{"formula": "ScGa₂Al₂N₅", "sg": "R3m", "case": "at 10 GPa", "xc": "LDA", "hole mass (harmonic mean over directions) [m_e]": 0.671}
{"formula": "titanium disulphide", "sg": "P3̄m1", "case": "on the lattice of ZrS2", "xc": "HSE03", "calculated band gap [eV]": 0.8, "experimental value": "TiS2 (P-3m1): band gap = 0.3 eV (give or take 0.1, an indirect gap, at an unstated temperature, by angle-resolved photoemission, on a nearly stoichiometric sample)"}
{"formula": "SrPbTi₂O₆", "sg": "Imm2", "xc": "PBE", "remark": "doubtful", "hole mass (harmonic mean over directions) [m_e]": 1.027}
{"formula": "Al₃P₂As", "sg": "P3m1", "xc": "PBEsol+D3(BJ)", "bulk modulus [GPa]": 86}
{"formula": "titanium(IV) oxide", "sg": "Fd3̄m", "xc": "GLLB-SC", "mean electron effective mass [electron masses]": 1.16, "experimental value": "TiO2 (anatase, I41/amd): electron mass = 1 m_e (single crystal)"}
{"formula": "Li₃Ag", "sg": "Fm3̄m", "case": "+1.6% biaxial strain in the (001) plane", "xc": "r2SCAN", "density of states within about 0.2 eV of the Fermi level [states/eV per atom]": 0.341, "mean Fermi velocity [10⁵ m/s]": 8.335, "energy relative to the unstrained cell [meV/atom]": 0.357, "mean in-plane stress, positive in tension [GPa]": 0.219}
{"formula": "MgCd2ZnO4", "sg": "Pm", "case": "+1.2% biaxial strain in the (001) plane", "xc": "PBEsol", "lattice constant a [Å]": 5.334, "lattice constant b [Å]": 3.446, "lattice constant c [Å]": 6.041, "density [g/cm³]": 5.661, "mean distance to the nearest neighbour [Å]": 2.024, "shortest distance from O to its first shell of neighbours [Å]": 1.958}
{"formula": "GeSi₄C₇", "sg": "P6̄", "xc": "PBE+D3(BJ)", "elastic constant C33 [GPa]": 36.67, "elastic constant C44 [GPa]": 7.76, "Poisson's ratio (Hill average)": 0.258}
{"formula": "CsPbI3", "sg": "P4/mbm", "xc": "GW (G₀W₀@PBE)", "calculated band gap [eV]": 2.1}
{"formula": "TaSiC₂", "sg": "Pm", "xc": "LDA", "shortest distance from Si to its first shell of neighbours [Å]": 1.849, "longest distance from Si to its first shell of neighbours [Å]": 1.970}
{"formula": "CuScOS", "sg": "R3m", "xc": "PBEsol", "density [g/cm³]": 4.517, "mean distance to the nearest neighbour [Å]": 2.124, "lattice constant a [Å]": 3.665, "lattice constant c [Å]": 14.85, "mean distance from the Sc site to its 3 nearest neighbours [Å]": 2.118}
{"formula": "α-germanium(II) selenide", "sg": "Pnma", "xc": "MS2", "mean electron effective mass [electron masses]": 0.23}
{"formula": "TiTa₂W₃", "sg": "P2/m", "case": "+2.4% biaxial strain in the (100) plane, other dimensions held", "xc": "PBE", "density of states within about 0.2 eV of the Fermi level [states/eV per atom]": 1.058, "energy relative to the unstrained cell [meV/atom]": 28.81, "mean in-plane stress, positive in tension [GPa]": 11.04}
{"formula": "Ti₂HfCN₂", "sg": "Immm", "xc": "PET-OMat-S (machine-learned potential)", "formation energy [eV per atom]": -1.5}
{"formula": "CoPtNi2Si4", "sg": "P21/m", "xc": "GFN1-xTB (tight binding)", "remark": "doubtful: it relaxed to a cell whose proportions differ from the given one's by over 8%; without LO-TO splitting", "highest zone-center phonon frequency [cm⁻¹]": 359}
{"formula": "Al₈Se₅S₃", "sg": "Cm", "xc": "PBE+D3(BJ)", "hole mass (harmonic mean over directions) [m_e]": 0.515}